{"formula": "the gas-phase ion-pair formation e⁻ + AlMe3(PH3) → AlMe2(PH3)⁺ + CH3⁻ + e⁻", "xc": "B2GP-PLYP-D3(BJ)//ωB97X-D3(BJ)", "remark": "not checked against measurements", "thermochemical onset at 0 K [eV]": 8.69}
{"formula": "Si–O bond cleavage in the low-k organosilicate cluster model Si(CH3)(OH)2–OSiH3 by HF with HCl in aqueous solution", "case": "3 further explicit waters, etchant at 1 mol/L, its parts already together, associative path", "xc": "LC-ωPBE-D3(BJ)/SMD//B3LYP-D4", "remark": "this method missed its lab check", "ΔG of the product complex vs. separated reactants (25 °C) [kJ mol⁻¹]": 8.9}
{"formula": "Ta atom at the [1-100]-axis symmetric tilt grain boundary on the (11-22) plane of hcp Ru", "case": "substituting for Ru 1.2 Å from the boundary plane, one solute atom per 0.95 nm²", "xc": "r²SCAN", "remark": "this method missed its lab check", "solute segregation energy, referenced to a substitutional site in bulk Ru (negative values favour segregation) [eV]": -0.12}
{"formula": "B-Nb2O5", "sg": "C2/c", "case": "Ru substituting for Nb", "xc": "r2SCAN with HSE06 band edges", "zero-phonon line for electron capture in charge state +1 [eV]": 2.54, "Franck–Condon shift for electron capture at charge +1 [eV]": 0.63, "average phonon energy ⟨ħω⟩ for electron trapping at a defect of charge +1 [meV]": 83, "S (Huang–Rhys, lower bound) for e⁻ capture at q = +1": 7.7, "classical ΔEb for nonradiative electron capture at charge +1 [eV]": 1.44, "photoluminescence linewidth at 300 K for recombination of a conduction-band electron with the defect in charge state +1 [eV]": 0.56}
{"formula": "L21 Ni2TaAl", "xc": "PBEsol", "remark": "the lattice has imaginary phonons at 295 K in one or more functionals", "lattice parameter a [Å]": 5.9203, "expt.": "a = 5.96 Å"}
{"formula": "ZB InAs", "case": "Be substituting for In, charge -1, no free-carrier scattering, 1e20 defects/cm³", "xc": "PBEsol (partly with r2SCAN force constants) + T-matrix and Boltzmann transport", "remark": "the same calculation in r2SCAN missed its lab check on dopants that give free carriers; the defect's scattering is probably a little low; the host's gap nearly or wholly closes in this functional", "κ_lat(200 K) [W m-1 K-1]": 21.2, "κ_lat(400 K) [W m-1 K-1]": 10.8, "κ_lat(600 K) [W m-1 K-1]": 6.93}
{"formula": "gaseous AlCpCl", "case": "name: chloro(cyclopentadienyl)aluminium", "xc": "ωB97M-V//ωB97X-D3(BJ)", "contribution of aluminum 3s atomic orbitals to the molecular orbital that loses an electron on vertical ionization [%]": 53, "contribution of aluminum 3p atomic orbitals to the molecular orbital that loses an electron on vertical ionization [%]": 18, "contribution of chlorine 3p atomic orbitals to the molecular orbital that loses an electron on vertical ionization [%]": 14, "contribution of carbon 2p atomic orbitals to the molecular orbital that loses an electron on vertical ionization [%]": 9, "proportion of the orbital losing an electron on vertical ionization that is not described by the free atoms' occupied shells [%]": 5, "√⟨r²⟩ of the orbital emptied upon vertical ionization [Å]": 1.9}
{"formula": "one N atom replacing one O atom in a-InGaZnO4", "case": "at an O site originally bonded to In at 2.06 Å, Zn at 2.16 Å, In at 2.21 Å, In at 2.24 Å", "xc": "r²SCAN", "remark": "a learned potential made the glass; not checked against measurements, and a related check on crystals missed; one site in one model; includes a lasting rearrangement of the glass", "reaction energy Er for occupying the vacant O site from ½N2 (charge state going from 0 to -1, electron chemical potential at the CBM, negative if downhill) [eV]": 0.58, "reaction energy Er for occupying the vacant O site from ½N2 (charge state going from +2 to -1, electron chemical potential at the CBM, negative if downhill) [eV]": 0.13}